Simulation summary

1. In3AlTi6Hf6 [#42]: MS-PBEl electronic DOS in a window of about ±0.4 eV centered on the Fermi energy 0.951 states/eV per atom
2. NbScN2(11-20) [#194], film 6.1 angstroms in thickness: PBEsol surface energy 3.1 J/m²
3. TeSeO4 [#46]: HSE06 calculated VBM–CBM gap 4.3 eV
4. ZrN (zirconium nitride) [#189]: r2SCAN average volume per atom 13 Å³/atom; vs experiment: ZrN (Fm-3m): volume = 11.99 Å³/atom (diffraction)